Calculated properties

Gd2TeO6 (space group #19) by r2SCAN → E_form -2.72 eV atom⁻¹
Sc2Ir5AlB2 (scandium iridium aluminum boride) (space group #127), (210)-oriented surface by r2SCAN → specific surface energy 2.71 J m⁻²
La3IrCd3 (space group Fd-3m), (211) surface by r2SCAN → specific surface energy 0.89 J m⁻²
Zr6Ni2N (zirconium nickel nitride) (space group #12) by r2SCAN → V/N 18.0 Å^3/atom
AgIn2AsSe2 (space group #9) by DD-r2SCANH with spin-orbit coupling → lowest direct band-to-band transition energy minus band gap in DD-r2SCANH 0.03 eV
KCdAs (potassium cadmium arsenide) (space group #194) by r2SCAN → magnetic moment 0.00 μ_B/atom
CaBiScSe4 (calcium bismuth scandium selenide) (space group #10) by r2SCAN+rVV10 → magnetic moment 0.00 μ_B/atom
rock-salt InAs (space group Fm-3m), interstitial S by r2SCAN → change in total magnetic moment of the cell on adding one S atom 0.00 μB
HfZr2N3 (hafnium zirconium nitride) (space group #164), dilute-limit Ag incorporation by r2SCAN → E_sol(Ag) 1.77 eV, Ag solution enthalpy at saturation 1.77 eV, Ag-induced volume change per dopant atom 3.4 Å3
Fe2MoAl (space group Fm-3m), (110) surface by RPBE (remark: on (110), O next to Mo, H to Fe) → RPBE activation energy for H2O dissociation from the gas phase 0.39 eV, dissociation barrier of adsorbed H2O (RPBE) 0.68 eV, RPBE transition-state energy for H2O dissociation 0.39 eV
HfP2O7 (hafnium pyrophosphate) (space group #14) by r2SCAN → calculated bandgap energy 5.88 eV
K2Ag2GeS4 (space group #70) by G0W0 with spin-orbit coupling → calculated bandgap energy 3.21 eV
TiMoGe (titanium molybdenum germanide) (space group #62), (101)-oriented surface by r2SCAN → WF 4.05 eV
CaVSi2O6 (space group #15) by r2SCAN+U → shear elastic modulus 65 GPa, modulus of elasticity 164 GPa
EuOBr (europium oxybromide) (space group #129) by r2SCAN → energy barrier for interlayer sliding 3.56 meV Å⁻², interlayer slip barrier (harder-to-shear interface if there are two) 3.56 meV Å⁻²
tetragonal pentatantalum trisilicide by r2SCAN → shear elastic modulus 125 GPa, modulus of elasticity 315 GPa
La3ZrPd12 intermetallic (space group #123) by r2SCAN → shear elastic modulus 54 GPa, modulus of elasticity 143 GPa
PrAgGe (space group P63mc) by r2SCAN → V/N 23.2 Å^3/atom
ZrPd6Bi intermetallic (space group #123), (112)-oriented surface by r2SCAN → specific surface energy 1.29 J m⁻²
CaLu2Te4 (calcium lutetium telluride) (space group #10) by r2SCAN → calculated bandgap energy 0.96 eV
Zn2GeO4 (zinc germanate) (space group #62) by HSE06 → HSE06 Fermi surface complexity factor for electrons 1, HSE06 electron effective mass along the lightest direction 0.33 m_e, largest principal electron effective mass (HSE06) 0.34 m_e, minimum same-k energy spacing from the lowest conduction band to the next near the conduction band minimum in HSE06 1.86 eV, assured n-type complexity factor calculated with the HSE06 hybrid functional 1, assured electron density-of-states effective mass (HSE06) 0.33 m_e
olivine lithium magnesium phosphate by r2SCAN → V/N 9.9 Å^3/atom [experimental value: volume 10.05 Å³/atom (diffraction)]
Ti2NF2 (space group P-3m1) by r2SCAN → E_form -2.72 eV atom⁻¹
FeVMoO7 (iron vanadium molybdenum oxide) (space group #2) by r2SCAN+U → site magnetic moment (max.) 4.01 μB, J_s 0.00 T, magnetic energy difference ΔE = E_other − E_FM (lowest-energy other order) -5 meV per magnetic atom [experimental value: ordered moment 4 μB (for Fe, at 4 K, by neutron diffraction)]